{"compound": "Fe1 Ga1 Ru2", "space_group": "P4/mmm, tetragonal", "method": "r²SCAN", "density [g/cm³]": 10.34, "crystal binding energy relative to isolated atoms [eV atom⁻¹]": 5.22, "electronic density of states at the Fermi level N(EF) [per eV per atom]": 0.772}
{"compound": "O26 Sr12", "space_group": "P-1, triclinic", "method": "r²SCAN", "density [g/cm³]": 4.42, "E_compound − E_competing phases [meV/atom]": 26, "crystal binding energy relative to isolated atoms [eV atom⁻¹]": 4.47}
{"compound": "Ag3 O4", "space_group": "P21/c, monoclinic", "method": "r²SCAN", "cell volume per atom [Å^3/atom]": 13.1, "observed": "volume 12.84 Å³/atom (diffraction)"}
{"compound": "Bi1 Cl6 Cs2 Na1", "space_group": "P-3m1, trigonal", "method": "r2SCAN+rVV10", "net spin moment [μB/atom]": 0.00}
{"compound": "HeAlF3", "space_group": "P-62m", "method": "r2SCAN+rVV10", "density [g/cm³]": 2.87, "E_compound − E_competing phases [meV/atom]": 43, "crystal binding energy relative to isolated atoms [eV atom⁻¹]": 4.36}
{"compound": "K5 Na1 P2", "space_group": "P3m1, trigonal", "method": "r2SCAN+rVV10", "density [g/cm³]": 1.78, "E_compound − E_competing phases [meV/atom]": 41, "crystal binding energy relative to isolated atoms [eV atom⁻¹]": 1.95}
{"compound": "As3 Cd2 Tl1 Zn2", "space_group": "P63/mmc, hexagonal", "method": "r2SCAN+rVV10", "density [g/cm³]": 6.79, "crystal binding energy relative to isolated atoms [eV atom⁻¹]": 2.35, "electronic density of states at the Fermi level N(EF) [per eV per atom]": 0.076}
{"compound": "Mo1 O6 V2", "space_group": "C2/m, monoclinic", "method": "r²SCAN", "cell volume per atom [Å^3/atom]": 10.3}